Compound	Space group	System	Theory	Remark	Result	experiment
SrLa2Cu2O6	I4/mmm	-3% uniaxial strain along [100], other dimensions held	PBEsol	-	N(E) within ~0.4 eV of EF 0.155 states/eV per atom; E(ε) − E(0) 11.10 meV atom⁻¹; uniaxial stress σ (positive in tension) -9.181 GPa	-
orthorhombic cadmium metastannate	#29	-	MACE-MPA-0 (machine-learned potential)	-	ΔEf -1.49 eV/atom	-
rhombohedral Fe1 Ni1	#166	-0.5% uniaxial strain along [0001]	MACE-MPA-0 (machine-learned potential)	-	E(ε) − E(0) 0.273 meV atom⁻¹; uniaxial stress σ (positive in tension) -1.533 GPa	-
TiTaO4	I-4m2	-	r2SCAN	doubtful: it includes the strain energy of another functional's geometry	ΔEf -3.10 eV/atom	-
orthorhombic Fe2 Ir1 Ni4 Pt1	#25	-	optB88-vdW	doubtful: it includes the strain energy of another functional's geometry	ΔEf -0.07 eV/atom	-
Sr2RuTaO6	P4/mmm	+1.6% biaxial strain in the (001) plane	HSE03	-	magnetic moment per atom 0.11 μB/atom	-
KF	Fm-3m	+2% uniaxial strain along [001]	PBEsol	-	calculated density 2.544 g cm⁻³; mean NN distance 2.646 angstrom; distance from potassium to the closest atom in its first coordination shell 2.646 angstrom; distance from K to its farthest first-shell neighbor 2.708 angstrom; mean lateral strain ε_lat -0.332 %	unstrained KF (carobbiite, Fm-3m): density 2.48 g/cm³
Mo2C	Pbcn	-	PBE	-	atomic volume 12.6 Å^3/atom	-
RhPb2	I4/mcm	-	MACE-MPA-0 (machine-learned potential)	-	atomic volume 22.9 Å^3/atom	volume 21.64 Å³/atom (diffraction)
indium trichloride	-	free-standing 2D crystal	PBEsol	-	mean NN distance 2.529 angstrom; thickness between the outermost atoms 2.895 angstrom; length of lattice vector a 6.441 angstrom; avg. NN distance at the Cl site (2 neighbors) 2.529 angstrom	-
zincblende SiGe	#216	-	PBEsol	-	longitudinal sound speed in the polycrystalline material 6.341 km s⁻¹; transverse sound velocity vt of the polycrystalline aggregate 3.801 km s⁻¹; Debye temperature from elastic constants 450.6 K	-
orthorhombic Co2 Fe3 Ni1	#65	+0.75% biaxial strain in the (010) plane	PBE	-	N(E) within ~0.2 eV of EF 1.001 states/eV per atom; DOS spin polarization near EF -71.86 %; largest single-site spin moment (m_max) 2.759 μ_B; E(ε) − E(0) 1.060 meV atom⁻¹; mean in-plane stress (negative in compression) 2.201 GPa	-
trigonal Al1 Hf2 N3 Ti2	#164	at 8 GPa	PBEsol	-	calculated band gap 0.00 eV	-
Ga2BC2	I4/mmm	-	r2SCAN	-	atomic volume 10.9 Å^3/atom	-
hexagonal Sb1 Se4 V1	#187	-2% biaxial strain in the (0001) plane	PBE+D3(BJ)	-	ε⊥ (normal to the (0001) plane) 1.220 %	-
tetragonal Ca1 Nb2 O6 Sr1	#123	-	HSE06	-	calculated band gap 0.00 eV	-
Li2InPb	P63/mmc	-	PBEsol	-	calculated band gap 0.00 eV	-
rhombohedral Cd1 Ir4	#166	+0.75% biaxial strain in the (0001) plane	LAK	-	calculated band gap 0.00 eV	-
SnGeSe2	Pmn21	-	rVV10	-	ΔEf -0.36 eV/atom	-
orthorhombic K1 O6 Sc1 Ti2	#38	-	PBE	-	conduction-band effective mass 5.13 mₑ	-
tetragonal Cd1 Hg4 Se5	#119	on the lattice of CdHg4S5	PBE	-	mean NN distance 2.590 angstrom; avg. NN distance at the Se site (4 neighbors) 2.592 angstrom	-
monoclinic As2 Sr1 V1	#14	-	r2SCAN	-	magnetic moment per atom 0.25 μB/atom	-
fluorite-type Al2Cu	#225	-	r2SCAN+rVV10	-	atomic volume 15.6 Å^3/atom	Al2Cu (I4/mcm): volume 14.96 Å³/atom (diffraction)
GeIn2Te4	-	sheet, +1.5% biaxial strain in its plane	r2SCAN	-	calculated band gap 0.00 eV	-